{"compound": "AlB2-type yttrium diboride", "system": "(10-10) biaxial strain, ε = +0.75%", "method": "r2SCAN meta-GGA", "lowest optical-branch frequency at the BZ center (negative for an imaginary mode) [cm-1]": 343.0, "electron-phonon interaction constant lambda": 0.423, "electron MFP at 300 K [nm]": 9.381}
{"compound": "AgAl", "space_group": "P63/mmc", "method": "DFT (PBEsol)", "elastic tensor component C13 [GPa]": 69.79, "elastic tensor component C33 [GPa]": 201.1, "elastic tensor component C44 [GPa]": 33.52, "Poisson's ratio (Voigt–Reuss–Hill average)": 0.367, "polycrystalline P-wave velocity [km s⁻¹]": 4.596, "speed of sound (shear waves, polycrystal) [km s⁻¹]": 2.104}
{"compound": "TiNbN2", "space_group": "P-6m2", "method": "DFT (PBEsol)", "ρ [g/cc]": 6.941, "average distance from each atom to its closest neighbor [Å]": 2.164, "a [Å]": 2.906, "lattice parameter c [Å]": 5.520, "average Ti-site bond length (6 nearest neighbors) [Å]": 2.156}
{"compound": "rhombohedral perovskite lanthanum gallate", "method": "DFT (PBEsol)", "remark": "without LO-TO splitting", "highest phonon wavenumber at q = 0 (without LO–TO splitting) [cm-1]": 697}
{"compound": "AlBN2", "space_group": "P-4m2", "system": "+4.5% shear strain between [001] and [100]", "method": "PET-MAD-S 1.6+D3(BJ) (machine-learned potential)", "E_strained − E_unstrained [meV atom⁻¹]": 11.48, "shear stress τ [GPa]": 10.21}
{"compound": "ZrB2", "space_group": "P6/mmm", "system": "on the lattice of TaB2", "method": "DFT (PBE)", "mean density of states in a window of roughly ±0.2 eV centred on EF [states/eV per atom]": 0.100, "direction-averaged ωp [eV]": 4.597, "free-carrier plasma energy in the ab plane [eV]": 4.713, "ωp ∥ c [eV]": 4.355, "ρ0λ averaged over transport directions [10⁻¹⁶ Ω m²]": 21.99, "ρλ figure of merit for basal-plane transport [10⁻¹⁶ Ω m²]": 20.65}
{"compound": "hexagonal lithium phosphide", "system": "(11-20) biaxial strain, ε = +2%", "method": "r2SCAN meta-GGA", "calculated lowest direct band-gap energy E_dir [eV]": 2.502}
{"compound": "bcc rubidium", "method": "DFT (PBEsol)", "volume [Å³/atom]": 87, "experimental value": "volume = 88.23 Å³/atom (77 K, diffraction)"}